DFT results

formula; space group; case; theory; remark; result; expt.
zinc-blende SnGe; -; -; LDA; -; elastic Debye temperature 261.8 K; -
trigonal InGaN2 (11-20); #156; 10.2 Å film; PBE; -; ionization potential 5.39 eV; -
CoFe; R-3m; Rh substituting for Fe, 1 in 16; PBE; -; "lattice constant a 2.543 Å; lattice constant c 12.28 Å; mean distance from the doped site to its 12 nearest neighbours 2.554 Å; change in volume per atom 1.144 %"; -
monoclinic GaAlN2 (010); #8; 7.9 Å film; HSE06@PBE; -; calculated band gap 3.51 eV; -
Ga2HfZrP4F2; Imm2; -; PBEsol; -; highest zone-centre vibration of the computed cell 418.4 cm⁻¹; -
diamond cubic Si; Fd-3m; P substituting for Si, 1.85% P; PBEsol; -; "lattice constant a 5.426 Å; mean distance from the doped site to its 4 nearest neighbours 2.345 Å; change in volume per atom -0.491 %"; -
trigonal ZrPCl; #156; Se substituting for Cl (SeCl), under +2.4% of biaxial strain in the (0001) plane, 1 in 9; LDA; -; "calculated widest gap near the Fermi level 1.293 eV; calculated gap between filled and empty levels 0.000 eV"; -
In2Ga3As5; C2; -; r²SCAN; -; volume 24.9 Å³ per atom; -
monoclinic Hf4ZrS10; #12; -; PBE+D3(BJ); -; energy of formation -1.70 eV per atom; -
rhombohedral Cd3Hg2S4Se (11-20); #160; 4.2 Å film; PBEsol+D3; -; ionization potential 5.70 eV; -
hexagonal La3AgSiS7; #173; -; r²SCAN; -; "lattice constant a 10.49 Å; lattice constant c 5.816 Å"; a = 10.421 Å (hexagonal)
orthorhombic Nb2AsP; #44; -; PBEsol; -; density of states within about 0.4 eV of the Fermi level 0.275 states/eV per atom; -
NiAs-type nickel bismuthide (10-10); -; 10.7 Å film; PBEsol; -; "mean distance to the nearest neighbour 2.598 Å; distance between the film's outermost nuclei 9.223 Å; shortest distance between two atoms 2.518 Å"; -
hexagonal TaNb2N3; #187; neutral vacancy on the Ta sublattice (VTa), 24-atom cell, from the pure elements; PBEsol; doubtful: it includes the strain energy of another functional's geometry; defect formation energy 4.29 eV; -
hexagonal TaMoS2Te2; #187; -; PBE+D3(BJ); -; "lattice constant a 3.280 Å; lattice constant c 13.26 Å"; -
3R-molybdenum disulphide; #160; -; LDA; -; hole mass (harmonic mean over directions) 0.663 m_e; MoS2 (2H, P63/mmc): hole mass = 0.8 m_e (in the basal plane, 20 K, ARPES)
RuPdSi4; R-3m; As substituting for Si (10-fold site), 3.57% As; PBEsol; -; "lattice constant a 4.017 Å; lattice constant c 19.77 Å; mean distance from the doped site to its 10 nearest neighbours 2.716 Å; change in volume per atom 0.636 %"; -
trigonal ZrTi2N3; #164; neutral antisite Zr on the Ti sublattice (ZrTi), 24-atom cell, from the pure elements; LDA; doubtful: it includes the strain energy of another functional's geometry; defect formation energy -0.25 eV; -
rhombohedral Ba2PCl (11-20); #166; 9.2 Å film; HSE06@PBE; -; electron affinity 1.60 eV; -
trigonal Ga3As2Sb (11-20); #156; 8.2 Å film; HSEsol; -; ionization potential 5.25 eV; -
W2MoGeSi5; Cm; (010) surface, 6.8 Å film; PBEsol; -; work function 4.39 eV; -
orthorhombic YbSi (001); #63; 11.5 Å film; r²SCAN; -; work function 3.48 eV; -
hafnium disulphide; -; isolated sheet; revPBE; -; ionization potential 6.34 eV; -
monoclinic Mo2TeS3; #8; isolated sheet, 2 layers; vdW-DF; doubtful; electron affinity 3.65 eV; -
chalcopyrite silver aluminium telluride; -; -; WC; -; bulk modulus 53 GPa; -
triclinic silicon dioxide; #1; neutral H at an interstitial site (H_i), 24-atom cell; PBE; -; "net spin moment of the cell 1 μB; largest spin moment on one atom 0.263 μB"; -
monoclinic Sn2Si4C3Ge3; #8; -; r²SCAN; -; density of states within about 0.4 eV of the Fermi level 0.137 states/eV per atom; -
orthorhombic InGaP2; #31; -; r2SCAN+D3(BJ); -; calculated band gap 1.55 eV; InGaP2 (alloy, F-43m): band gap = 1.9 eV (295 K)
monoclinic Sb2OTe2; #12; isolated sheet, 1 layer; PBE+D3(BJ); -; hole mass (harmonic mean over directions) 0.478 m_e; -
HfN; P63/mmc; S substituting for N, under -3% of biaxial strain in the (0001) plane, 1 in 18; PBE; -; "lattice constant a 3.056 Å; lattice constant c 5.629 Å; mean distance from the doped site to its 6 nearest neighbours 2.382 Å; change in volume per atom 1.706 %"; -
CuCrS2; R3m; neutral Cr vacancy, under +3% of biaxial strain in the (0001) plane, 28-atom cell; r²SCAN; doubtful: the moment doesn't fit the electron count, so bands are partly filled on this k-mesh; "net spin moment of the cell 15.15 μB; largest spin moment on one atom 2.959 μB"; -
rhombohedral nickel; #166; under +1.6% of biaxial strain in the (111) plane; PW91; -; "density of states within about 0.4 eV of the Fermi level 1.600 states/eV per atom; spin polarisation near the Fermi level -66.50 %; largest spin moment on one atom 0.645 μB"; unstrained Ni (Fm-3m): ordered moment = 0.62 μB (for Ni, neutron scattering)